DFT results

1. monoclinic MgN4Si2Zn in Pc, #7: vdW-DF2 hole conductivity effective mass (directional harmonic mean) 1.206 m_0
2. monoclinic Hg2SSe in Cm, #8: Stillinger-Weber (force field) arithmetic mean of the Voigt and Reuss shear moduli 21.29 GPa, Young's modulus E in the Hill approximation 57.05 GPa, νH 0.340, aggregate compressional wave velocity VP 3.312 km/s, isotropic aggregate VS 1.631 km/s, elastic Debye temperature θD 182.7 K
3. tetragonal BiNaO6Zr2 in P4mm, #99: DFT-PBEsol calculated Eg 2.8 eV
4. rhombohedral InO3Sc in R3, #146: DFT-PBE arithmetic mean of the Voigt and Reuss shear moduli 61.85 GPa, Young's modulus E in the Hill approximation 159.4 GPa, C11 259.7 GPa, C12 107.3 GPa, C13 68.29 GPa
5. MoTe2 in P21/m: r2SCAN+D3(BJ) unit cell dimension a 6.328 angstrom, b 3.502 angstrom, c-axis lattice parameter 13.91 angstrom, D_calc 7.577 g cm⁻³, average nearest-neighbor distance 2.733 angstrom, conventional unit-cell parameter β 92.85 °; vs observed: a = 6.32, b = 3.469, c = 13.86 Å (1T' monoclinic, single crystal, 300 K, single-crystal X-ray diffraction, on the paper's own axes), density = 7.67 g/cm³ (β, monoclinic)
6. TiW in Pm-3m, -2.4% uniaxial strain along [111]: RPBE atomic volume 16 Å³/atom
7. GaBSiO in P3m1, at 10 GPa: DFT-PBEsol calculated Eg 0.0 eV
8. RuMo in Pm-3m: PET-OMat-S (machine-learned potential) (remark: doubtful: the cell is unstable against strain in DFT) C11 47.88 GPa, C12 351.6 GPa, C44 80.51 GPa
9. cubic KP2 in Fd-3m, #227: PBE+D3(BJ) calculated Eg 0.0 eV
10. tetragonal Co2F8La in I-42m, #121: DFT (r2SCAN) maximum local spin moment 3.050 Bohr magnetons
11. orthorhombic NbO5Ta in Pmn2_1, #31, (001) in-plane biaxial strain of -3%: DFT-PBEsol atomic volume 13 Å³/atom
12. Pb2HfGeN4 in Cm, +2% uniaxial strain along [100]: DFT-PBE unit cell dimension a 9.958 angstrom, b 5.980 angstrom, c-axis lattice parameter 5.454 angstrom, D_calc 8.827 g cm⁻³, average nearest-neighbor distance 2.034 angstrom, shortest Hf–neighbor distance in the first coordination shell 2.033 angstrom
13. tetragonal Ca2CdNiO6 in P4/mmm, #123: SevenNet-l3i5 (machine-learned potential) (remark: without LO-TO splitting) highest optical phonon frequency at Γ 846 cm^-1
14. tetragonal AlCuNiRh in P4mm, #99: LAK DOS within ~0.2 eV of EF 0.637 states/eV per atom
15. PtPdNi2 in C2/m: SevenNet-0 (machine-learned potential) lowest q = 0 optical phonon frequency ν_opt (minus sign if imaginary) 96.08 cm^-1
16. rhombohedral Cl3CsPb in R3m, #160, (0001) in-plane biaxial strain of -1%: DFT-PBEsol perpendicular strain ε⊥ along the (0001) normal 2.142 %
17. trigonal Co2Mn in P-3m1, #164, at 5 GPa: DFT (LDA) lowest q = 0 optical phonon frequency ν_opt (minus sign if imaginary) 137.1 cm^-1
18. YSc2N3 in C2/m, +1% biaxial strain in the (100) plane: DFT-PBE unit cell dimension a 17.03 angstrom, b 3.321 angstrom, c-axis lattice parameter 5.754 angstrom, D_calc 4.788 g cm⁻³, average nearest-neighbor distance 2.303 angstrom, shortest Sc–neighbor distance in the first coordination shell 2.286 angstrom
19. orthorhombic CaYb in Pmmn, #59: PET-OMat-S (machine-learned potential) (remark: doubtful: it relaxed to a cell whose proportions differ from the given one's by over 8%) bulk modulus B 26 GPa
20. trigonal AgAlSb2Te5 in P3m1, #156: r2SCAN+rVV10 DOS within ~0.2 eV of EF 0.187 states/eV per atom
21. tetragonal CaLiMg2 in P4/mmm, #123, (001) in-plane biaxial strain of +2.4%: DFT-PBE lowest q = 0 optical phonon frequency ν_opt (minus sign if imaginary) 139.7 cm^-1
22. rhombohedral GeMg2O6Si in R3, #146, (0001) in-plane biaxial strain of -2.4%: HSE06@PBE calculated Eg 7.0 eV
23. hexagonal AlGaIn2O6 in P-6m2, #187, at 4 GPa: DFT (LDA) lowest q = 0 optical phonon frequency ν_opt (minus sign if imaginary) 90.40 cm^-1
24. Ag2NiSn in Pm: WC DOS within ~0.2 eV of EF 0.403 states/eV per atom